Calculated properties

GeSi₇ (space group Cmm2, #35), under an applied pressure of 1.5 GPa by GFN1-xTB (tight binding) (remark: without LO-TO splitting) → top zone-centre optical mode 478 cm⁻¹
Ga₂TeSe (space group R3m, #160) by HSE06@PBE → calculated bandgap energy 0.99 eV [experiment: GaTe0.5Se0.5 (alloy, monoclinic, C2/m): band gap = 1.8 eV (nanostructure, photoluminescence)]
silicon-I by DFT (LDA) → shear modulus (VRH average) 62.32 GPa, VRH Young's modulus 153.7 GPa, elastic constant C11 159.2 GPa, elastic constant C12 64.27 GPa, elastic constant C44 74.78 GPa [experiment: shear modulus = 64.1 GPa, Young's modulus = 163 GPa (single crystal, listed for {111} crack plane), C11 = 166 GPa (cubic, single crystal, 298 K), C12 = 63.93 GPa (diamond, 293 K), C44 = 79.6 GPa (single crystal, 298 K, adiabatic)]
cubic perovskite BaMoO3 (space group Pm-3m) by DFT (PBEsol) → bulk modulus B 200 GPa
SnSi₅C₆ (space group P3m1, #156) by DFT (LDA) (remark: doubtful: it includes the strain energy of another functional's geometry) → enthalpy of formation 0.01 eV atom⁻¹
FeCo₂Ni₃ (space group P2/m, #10), biaxially strained by +1% in the (001) plane by DFT (LDA) → magnetization M 1.25 μB/atom
SnWO₅ (space group C2, #5) by mBJ → effective mass of electrons 1.69 m_0
SiZrCN (space group P4/mmm, #123) by DFT (PBE) → lowest optical phonon frequency at Γ (imaginary shown as negative) -272.4 cm⁻¹